First-principles data

orthorhombic CaHF (Pmmn) by DFT-r2SCAN -> CBM effective mass 0.73 m_0
monoclinic C4H6S (C2/c) by r2SCAN+D3(BJ) -> calculated density 1.261 g/cm^3, mean nearest-neighbor separation 1.176 Å, lattice parameter b 7.342 Å, c lattice constant 9.577 Å, ∠(a, c) of the conventional cell 101.4 deg, d_avg (S site to first-shell neighbours) 1.618 Å
tetragonal Pd4CoFe3 (P4/mmm) by DFT-r2SCAN -> density of states within about 0.2 eV of the Fermi energy 0.625 states/eV per atom, spin polarization near E_F -58.02 %, maximum spin magnetic moment on a single atom 3.153 Bohr magnetons
In3GaNSb3 (Pm) by DFT-PBEsol -> enthalpy of formation 0.06 eV atom⁻¹
C5H4N2O3Se2 (P-1), at 6 GPa by PET-OMAD-S+D3(BJ) (machine-learned potential) -> cell volume per atom 9.2 Å3/atom
monoclinic HfBaS4 (C2/c) by SevenNet-l3i5 (machine-learned potential) -> softest optical mode frequency at q = 0 (negative if unstable) 36.67 1/cm
orthorhombic VTiHf4 (Amm2) by WC (remark: doubtful: it includes the strain energy of another functional's geometry) -> enthalpy of formation 0.14 eV atom⁻¹
monoclinic Sn2Mg4S3Se3 (Cm) by DFT-PBEsol -> cell volume per atom 21.1 Å3/atom
monoclinic Mn2Pt3Fe2 (C2/m) by DFT-HSE06 (remark: not the ground state) -> magnetic moment per atom 2.30 Bohr magnetons per atom
rhombohedral Cu5HF4 (R-3m) by vdW-DF (remark: doubtful: it includes the strain energy of another functional's geometry) -> enthalpy of formation -0.83 eV atom⁻¹
hexagonal CoMnGe (P-62m) by DFT-PBEsol -> magnetic moment per atom 1.27 Bohr magnetons per atom [observed: CoMnGe (Pnma): saturation moment per atom = 1.387 μB (polycrystal, 5 K, SQUID magnetometry)]
tetragonal Ag6GeSO8 (I41/amd), ε_biax = +1% in the (001) plane by DFT-PBEsol -> calculated energy band gap 0.00 eV
orthorhombic Ag3PS4 (Pmn21), +4.5% shear, axes [001] and [010] by DFT-HSE06 -> mean nearest-neighbor separation 2.235 Å, shortest bond length from P to its first coordination sphere 2.039 Å, d_max from P to its first coordination shell 2.057 Å
monoclinic Bi2Sc6SbTe3 (C2/m), ε_biax = -3% in the (001) plane by DFT-PBEsol -> density of states within about 0.4 eV of the Fermi energy 0.526 states/eV per atom, E_strain 12.55 meV atom⁻¹, mean in-plane stress σ_∥ (positive = tensile) -2.652 GPa
tetragonal Fe2YbGe2 (I4/mmm), spin-paired calculation by PBEsol+SOC (remark: doubtful: it includes the strain energy of another functional's geometry) -> relative energy vs. the run started from ferromagnetic order -69.84 meV per Fe atom
TaNb4MoC3 (Cm) by mBEEF (remark: doubtful: it includes the strain energy of another functional's geometry) -> enthalpy of formation -0.47 eV atom⁻¹
tetragonal InFe2Si (P4/mmm) by vdW-DF2 -> magnetic moment per atom 0.38 Bohr magnetons per atom
Nb3WAl2C2 (P3m1) by DFT-PBEsol -> enthalpy of formation -0.46 eV atom⁻¹
chalcopyrite MgSiAs2 (I-42d) by SevenNet-0 (machine-learned potential) -> cell volume per atom 24.1 Å3/atom
trigonal ordered W0.5Mo0.5O3 (P3m1), P3m1 site ordering, fraction of unlike pairs = 33% by DFT-PBEsol -> cell volume per atom 14.0 Å3/atom
cubic PdPtFe6 (Fm-3m) by DFT-PBEsol -> cell volume per atom 12.4 Å3/atom
hexagonal Cr5Ge3C (P63/mcm), ε_[0001] = -3.6%, uniaxial by PET-OMat-S (machine-learned potential) -> E_strain 12.68 meV atom⁻¹, stress along the uniaxial loading direction (positive for tension) -9.608 GPa
Al2SSe2 (I41md), at 4 GPa by TM -> calculated energy band gap 2.23 eV
tetragonal S (I4/mmm) by rVV10 -> cell volume per atom 22.8 Å3/atom [observed: S (Fddd): volume = 25.76 Å³/atom (298 K, diffraction)]
tetragonal ordered Sn0.5Ge0.5O2 (I-4) by DFT-r2SCAN -> enthalpy of formation -1.61 eV atom⁻¹
cubic Sn3Np (Pm-3m) by optPBE-vdW -> cell volume per atom 25.8 Å3/atom [observed: volume = 24.77 Å³/atom (diffraction)]
orthorhombic Al3Ru4Nb (Cmmm) by PET-MAD-S 1.6 (machine-learned potential) -> shear modulus (VRH average) 113.0 GPa, E_Hill 285.9 GPa, Poisson's ratio (Voigt–Reuss–Hill average) 0.265, speed of sound (longitudinal, polycrystalline) 6.406 km s⁻¹, shear sound speed (polycrystalline) 3.624 km s⁻¹, θ_D from elastic constants 498.5 K
orthorhombic Cu5Au (Pmmn) by DFT-r2SCAN -> calculated density 11.33 g/cm^3, mean nearest-neighbor separation 2.543 Å, length of lattice vector a 3.655 Å, lattice parameter b 7.857 Å, c lattice constant 5.254 Å, average of the 12 shortest interatomic distances from the Cu site 2.606 Å
trigonal ordered Zr0.2Ti0.8S2 (P-3m1) by HISS -> calculated direct gap E_g,dir 1.631 eV
tetragonal Cd4Sb2Te (I4/mmm) by PET-OMAD-S (machine-learned potential) -> enthalpy of formation 0.29 eV atom⁻¹
orthorhombic Nb4Ta3Hf (Cmmm) by SCAN -> density of states within about 0.2 eV of the Fermi energy 1.529 states/eV per atom
C13H17F2N5O2Pt (P-1) by rVV10 -> softest optical mode frequency at q = 0 (negative if unstable) 34.70 1/cm